DFT results

We ran rev-vdW-DF2+SOC on CoPt₂Cu [Pmmm, #47] and found that its calculated band gap is 0.00 eV.
When TaPtAl [F4̄3m, #216] (-1.2% uniaxial strain along [110]) is calculated with mBEEF, the calculated band gap is 0.37 eV.
When Ra₂YBiO₆ [C2/m, #12] is calculated with DFT-LDA, the calculated band gap is 2.12 eV.
When Na₂PdC₂ [P3̄m1, #164] (-1.2% uniaxial strain along [0001]) is calculated with HSE12s (remark: doubtful: the k-points may have missed a band edge, or a crossing of bands), the calculated band gap is 1.68 eV. In the lab, unstrained Na2PdC2 (P-3m1) shows a smallest direct gap of 2.09 eV (powder, diffuse reflectance).
When NiCo₅ [P2/m, #10] is calculated with DFT (PBEsol), the calculated band gap is 0.00 eV.
When MgBeGe₂P₄ [I4̄, #82] (-1% biaxial strain in the (110) plane) is calculated with DFT (PBEsol), the calculated band gap is 0.96 eV.
We ran DD-RSH-CAM+SOC on ZnCd3Te4 [P3m1] and found that its calculated band gap is 1.58 eV.
We ran HSE06 hybrid DFT on ZnCdSSe [Cm, #8] (at 1 GPa) and found that its calculated band gap is 2.17 eV. Experiment gives Cd0.5Zn0.5S0.5Se0.5 (wurtzite, P63mc) a band gap of 2.45 eV (film, 300 K, optical transmission).
When ordered Sn₀.₆Ge₀.₂Si₀.₂ [R3m, #160] (+1.8% shear strain between [1-100] and [0001]) is calculated with DFT (PBEsol), the calculated band gap is 0.00 eV.
We ran HSE06 hybrid DFT on InGa₅Sb₆ [P3m1, #156] and found that its calculated band gap is 0.40 eV.
When BaSrAgAuO₄ [P1̄, #2] is calculated with DFT-LDA, the calculated band gap is 0.65 eV.
When CaMgAu₂Sn [I4̄m2, #119] is calculated with HSE06 hybrid DFT, the calculated band gap is 0.00 eV.
We ran HISS+SOC on In4Al2As3P3 [P3m1] and found that its calculated band gap is 1.63 eV.
When Al₃PAsSb [C222₁, #20] is calculated with DFT (PBEsol), the calculated band gap is 1.14 eV.
We ran HSE06 hybrid DFT on half-Heusler ScPdBi [F4̄3m, #216] and found that its calculated band gap is 0.37 eV.
We ran HSE06 hybrid DFT on RhPdCuAl [F4̄3m, #216] (+3% biaxial strain in the (111) plane) and found that its calculated band gap is 0.00 eV.
We ran WC on Mg2SSe [R-3m] (-3% biaxial strain in the (0001) plane, other dimensions held) and found that its calculated band gap is 1.91 eV.
We ran evGW0@r²SCAN on HfSn₃S₈ [P3̄m1, #164] and found that its calculated band gap is 1.79 eV.
When SrPdH4 [Immm] (+3% shear strain between [001] and [100]) is calculated with HSE06 hybrid DFT, the calculated band gap is 2.35 eV.
We ran HSE06 hybrid DFT on ScAlTa₂O₈ [P2/m, #10] and found that its calculated band gap is 3.83 eV.
We ran HSE06 hybrid DFT on LaNiGe₂ [R3̄m, #166] and found that its calculated band gap is 0.00 eV.
We ran MS2 on HfTiLi [P4/nmm] and found that its calculated band gap is 0.00 eV.
We ran HSE06 hybrid DFT on lithium niobite (LiNbO₂) (+2% biaxial strain in the (10-10) plane) and found that its calculated band gap is 2.23 eV.
When MgLi₂SnTe₄ [I4̄, #82] (at 2 GPa) is calculated with DFT (PBEsol), the calculated band gap is 1.09 eV.